Simulation summary

Compound & Space group & System & measured & Theory & Remark & Result \\
\hline
LiNbO$_3$ & - & (0001) surface slab, about 9 Å thick & - & HSE06@PBE & - & ionization potential 7.86 eV \\
Hf$_4$SiCN$_2$ & C2/m & neutral silicon-on-nitrogen antisite defect, 24-atom cell, from the pure elements & - & revPBE & doubtful: it includes the strain energy of another functional's geometry & formation enthalpy 3.53 eV \\
FeCo$_2$NiPd$_4$ & Pm & - & - & EAM (force field) & - & compression modulus 179 GPa \\
In$_5$GaSe$_5$S & Cm & 2D form, 2 layers & - & DFT (LDA) & doubtful & ionization potential 5.67 eV \\
Al2GaP2As & Imm2 & (010) surface, 17.6 Å film & - & DFT (PBE) & - & surface energy γ 0.91 J/m² \\
Li$_2$TaNbO$_6$ & R3 & substitutional zirconium on the tantalum site, 1 in 4 & - & DFT (PBEsol) & - & a 5.153 Å; cell length c 13.88 Å; ⟨d⟩ from the doped site to its 6 NNs 2.081 Å; per-atom volume change ΔV/V$_0$ 1.205 % \\
CuSnS$_2$ & P4mm & 2D form, 1 layer & - & rev-vdW-DF2 & - & mean nearest-neighbour distance 2.410 Å; height difference Δz between the highest and lowest atoms 1.875 Å; a 4.550 Å \\
MgZnO$_2$ & P4/mmm & neutral fluorine interstitial, 32-atom cell & - & DFT (PBEsol) & - & total spin moment per cell 1 μ_B; largest local magnetic moment (spin contribution) 0.554 μ_B \\
GeBi$_2$Te$_4$ & R3m & 2D form, 1 layer & - & rev-vdW-DF2 & doubtful & EA 5.03 eV \\
(11$\bar{2}$0)-oriented Al$_2$AsSb surface & P3m1 & 4.2 Å film & - & DFT (PBE) & doubtful: it includes the strain energy of another functional's geometry & surface energy γ 0.45 J/m² \\
In2GaSe3 & Cm & sheet, 1 layer & - & DFT (LDA) & doubtful & EA 4.52 eV \\
alpha-TeO$_2$ & - & - & volume = 14.70 Å³/atom (diffraction) & DFT (PBEsol) & - & volume 14.4 Å3/atom \\
KHg2 & Imma & - & formation enthalpy = -18.5 kcal/mol (orthorhombic, 298 K) & DFT (r2SCAN) & - & enthalpy of formation -0.30 eV atom⁻¹ \\
AgCu2Sn & Pmm2 & Zn substituting for Sn (site 2 of 2), 12.5% Zn & - & WC & - & electronic DOS in a window of about ±0.4 eV centered on the Fermi energy 0.268 states/eV per atom \\
(11$\bar{2}$0)-oriented ZnSiN$_2$ surface & P3m1 & 6.1 Å film & - & HSE06@PBE & - & theoretical smallest valence-to-conduction band gap at the same k-point 2.738 eV \\
BaSrNb$_2$O$_6$ & Cmmm & neutral hydrogen interstitial, 30-atom cell & - & DFT (PBEsol) & - & electronic DOS in a window of about ±0.4 eV centered on the Fermi energy 0.228 states/eV per atom \\